* monoclinic CdCl6Ta2 [C2/m]: HSE06+D3(BJ) heat of formation -1.11 eV per atom
* rhombohedral BiGaTe2 [R-3m]: PBEsol V/N 29.6 Å^3/atom
* rhombohedral SSc2Si [R-3m]: PBEsol θD^el 422.5 K
* alpha-tellurium(IV) oxide [P4_12_12]: r2SCAN+D3(BJ)-ATM ε∞ (isotropic average) 5.008, mean long-wavelength refractive index 2.238, ne − no 0.142 [experiment: electronic permittivity = 5.38 (alpha, tetragonal paratellurite, single crystal, along c, 300 K, FT-IR reflectance), refractive index = 2.26 (at 633 nm), size of the birefringence = 0.16 (paratellurite, single crystal, at 589 nm)]